According to MS0, Ti3CN2 (space group No. 139) has a density of states N(E) averaged over approximately E_F ± 0.2 eV of 0.336 states/eV per atom. At the r2SCAN meta-GGA level, MgZn2SeTe2 (space group No. 156) (uniaxial strain ε = +1.2% along [0001]) shows a directionally averaged lattice thermal conductivity κ_L at 300 K of 6.549 W/m-K, a 300 K lattice thermal conductivity (LTC) transverse to the c axis of 6.663 W/m-K, a κ_ph ∥ c at 300 K of 6.319 W/m-K and a lattice thermal conductivity (κ_xx + κ_yy + κ_zz)/3 at 300 K with one isotope per element of 6.766 W/m-K. At the SevenNet-0 (machine-learned potential) level, TaIr5 (space group No. 65) ((001) plane strained biaxially by -0.75%) (remark: without LO-TO splitting) shows a highest phonon wavenumber at q = 0 (without LO–TO splitting) of 155 cm^-1. At the r2SCAN meta-GGA level, ordered Sn0.4Si0.6 (space group No. 166) (remark: without LO-TO splitting) shows a highest phonon wavenumber at q = 0 (without LO–TO splitting) of 478 cm^-1. According to PET-OMat-S (machine-learned potential), SbGa4As5 (space group R3m) has a lowest optical phonon frequency at Γ (imaginary shown as negative) of 14.89 cm^-1. At the HSE06 hybrid DFT level, AuCuIn4 (space group P4/mmm) (+0.5% biaxial strain in the (110) plane) shows a volume per atom of 23 Å³ per atom. At the r2SCAN meta-GGA level, VNbCSn (space group No. 164) shows a density of states N(E) averaged over approximately E_F ± 0.2 eV of 0.528 states/eV per atom. At the DD-r2SCANH level, InSiS3 (space group P-31m) (-0.5% biaxial strain in the (0001) plane) shows a computed minimum direct band gap of 3.427 eV. According to SevenNet-l3i5 (machine-learned potential), RuRh2Pt (space group No. 119) has a volume per atom of 15 Å³ per atom. According to HSE06 hybrid DFT, BaPtSn2 (space group No. 166) has a lowest optical phonon frequency at Γ (imaginary shown as negative) of 65.17 cm^-1. At the DFT-LDA level, W2PtIr (space group No. 38) (lattice parameters set to W2PtAg values) shows a density of states N(E) averaged over approximately E_F ± 0.2 eV of 0.791 states/eV per atom. At the r2SCAN+rVV10 level, SrSc2O4 (space group No. 40) shows an electron effective mass m* of 0.56 m₀. At the DFT-LDA level, rock-salt SnTe (space group No. 225) (uniaxial strain ε = +1% along [110]) shows an elastic strain energy of 0.586 meV atom⁻¹ and an axial stress under uniaxial loading (tensile positive) of 0.618 GPa. At the DFT (PBEsol) level, SrNiAuGa (space group No. 160) shows an E_form of -0.4 eV/atom. At the r2SCAN+rVV10+SOC level, ZrSn2S2Se4 (space group No. 12) shows a volume per atom of 25 Å³ per atom. According to GLLB-SC, ZnO (space group No. 156) has a computed band gap of 2.2 eV. In the lab, ZnO (hexagonal) shows a band gap of 3.2 eV (300 K, direct). At the DFT (PBEsol) level, BeMg2Zn2Te5 (space group No. 160) (uniaxial strain ε = +2.4% along [1-100]) shows a lattice constant c of 53.42 Å, a calculated density of 4.727 g/cm³, an average nearest-neighbor distance of 2.613 Å, a distance from tellurium to the closest atom in its first coordination shell of 2.422 Å, a first-shell Te bond distance (max.) of 2.784 Å and an average transverse strain of -0.670 %. At the vdW-DF-cx level, HgSc2SeTe3 (space group No. 1) shows a harmonic mean of the directional hole effective masses of 1.451 m₀. At the PET-OMAD-S (machine-learned potential) level, HfZrC2 (space group P4/mmm) shows a bulk modulus K of 224 GPa. At the HSE06 hybrid DFT level, Fe3MnB2 (space group No. 42) shows a net spin moment of 1.9 μ_B/atom. According to PET-OMAD-S+D3(BJ) (machine-learned potential), GeGaAsS (space group No. 156) has a volume per atom of 21 Å³ per atom. According to r2SCAN meta-GGA, geikielite (MgTiO3) (space group R-3) (remark: without LO-TO splitting) has a highest phonon wavenumber at q = 0 (without LO–TO splitting) of 717 cm^-1. Experiment gives it a highest zone-centre phonon of 714 cm⁻¹ (powder, 293 K, Raman spectroscopy). According to HSEsol, LiGaSeS (space group No. 24) ((001) plane strained biaxially by +1.5%) (remark: without LO-TO splitting) has a highest phonon wavenumber at q = 0 (without LO–TO splitting) of 358 cm^-1. At the LAK level, CsInBr2 (space group No. 166) shows a computed band gap of 3.0 eV.